Crystal, Space group, System, Functional, Remark, Result, expt.
Sb2Se3, -, sheet, optB88-vdW, -, average in-plane Young's modulus Y2D 65.25 N/m, -
BiSbSTe2, -, "sheet, +1% biaxial strain in its plane", TPSS, -, E_vac − E_CBM 4.60 eV, -
ordered CdS0.5Se0.5, No. 160, -, r2SCAN, -, theoretical band gap Eg 1.18 eV, -
gamma-CuBr, -, -, PBEsol, -, enthalpy of formation -0.34 eV atom⁻¹, formation enthalpy -108 kJ/mol (298 K)
rock salt LiCl, No. 225, (110) in-plane biaxial strain of +0.8%, PBE+D2, -, hole effective mass mh* harmonically averaged over directions 1.143 m₀, -
perovskite-type Rh3GdB, -, uniaxial strain ∥ [001]: -1.2%, r2SCAN, -, theoretical band gap Eg 0.00 eV, "unstrained Rh3GdB (Pm-3m): band gap 0 eV (metallic, no gap)"
D022 NbPd3, I4/mmm, +1.6% biaxial strain in the (100) plane, SCAN, -, D(E) averaged from about 0.2 eV below to about 0.2 eV above EF 0.442 states/eV per atom; mean Fermi velocity ⟨vF⟩ 4.796 10⁵ m/s, -
dwornikite (H2NiSO5), -, -, LDA, -, maximum spin magnetic moment on a single atom 1.598 μ_B, -
TaNbAl6, Cmmm, -0.75% biaxial strain in the (010) plane, PBEsol, -, softest optical mode frequency at q = 0 (negative if unstable) 147.1 cm⁻¹, -
SnHfO4, No. 14, -, PBEsol, without LO-TO splitting, highest Γ-point phonon frequency 767 cm⁻¹, -
ordered PtGe0.25Si0.75, No. 6, uniaxial strain ∥ [010]: -0.5%, MACE-MPA-0 (machine-learned potential), -, volume 15.5 Å^3/atom, -
SbFeO3, No. 160, uniaxial strain ∥ [0001]: -1.5%, r2SCAN+rVV10, -, magnetic moment 0.00 μB per atom, -
TaNb2WC2, P3m1, -2% biaxial strain in the (0001) plane, MACE-MPA-0 (machine-learned potential), -, volume 13.3 Å^3/atom, -
Ti3CrMo2N6, P-6, -, PBEsol, -, D(E) averaged from about 0.4 eV below to about 0.4 eV above EF 0.306 states/eV per atom; spin polarization near the Fermi level 18.56 %; maximum spin magnetic moment on a single atom 0.456 μ_B, -
Al16NiCo2Y4, No. 123, -, PBE, -, maximum spin magnetic moment on a single atom 0.000 μ_B, -
wurtzite MgTe, No. 186, "+3% biaxial strain in (10-10), no Poisson relaxation", GW (G0W0 from PBEsol), -, theoretical band gap Eg 3.14 eV, "unstrained MgTe (β, wurtzite, P63mc): band gap 3.49 eV (direct)"
α-AlF3, -, strained +2.25% in shear between [1-100] and [11-20], optB88-vdW, -, strain energy Es 1.241 meV atom⁻¹; σ_shear 1.648 GPa, -
ZrRuSi4, Amm2, -, PET-OMat-S (machine-learned potential), -, enthalpy of formation -0.40 eV atom⁻¹, -
SnPb2GeF8, No. 99, -, rVV10, -, volume 15.8 Å^3/atom, -
rutile HfO2, P42/mnm, +1.6% biaxial strain in the (001) plane, HSE06@PBE, -, theoretical band gap Eg 5.72 eV, unstrained HfO2 (phase not stated): band gap 5.9 eV
Fe6LiNa2F18, No. 150, -, PBE+U, -, magnetic moment 0.11 μB per atom, -
PbGeSe3, R3m, -, PBE, doubtful: it includes the strain energy of another functional's geometry, enthalpy of formation -0.21 eV atom⁻¹, -
ordered Hf0.75Ti0.25O2, No. 115, -, PBEsol, -, volume 10.6 Å^3/atom, -
Ag, Im-3m, -, PW91, -, mean Fermi velocity ⟨vF⟩ 13.72 10⁵ m/s, -
In2GeSnO7, Cm, -, MACE-MPA-0 (machine-learned potential), -, K0 98 GPa, -
RuTiW2O8, No. 10, "+3% biaxial strain in (001), no Poisson relaxation", PBE, -, mean nearest-neighbour distance 1.976 Å; shortest Ru nearest-neighbour distance 2.095 Å; longest center-to-vertex distance in the Ru coordination polyhedron 2.106 Å, -
A15 Mo3Ge, -, in the unit cell of Mo3Pt, r2SCAN, -, DOS(EF) 0.424 states/eV per atom, -
BaPbHf2O6, P4/mmm, -, vdW-DF, -, theoretical band gap Eg 3.57 eV, -
Al2Li2SiGe3O12, No. 1, uniaxial strain ∥ [100]: -0.8%, rigid-ion Morse (force field), -, volume 10.6 Å^3/atom, -
FeLa2NaO6, No. 148, (11-20) in-plane biaxial strain of +2%, vdW-DF-cx, -, maximum spin magnetic moment on a single atom 2.299 μ_B, -
1T-TiSe2, P-3m1, -1% biaxial strain in the (0001) plane, PBE+D3(BJ), without LO-TO splitting, highest Γ-point phonon frequency 319 cm⁻¹, -
In4PN3, No. 215, -, MACE-MPA-0 (machine-learned potential), -, volume 18.0 Å^3/atom, -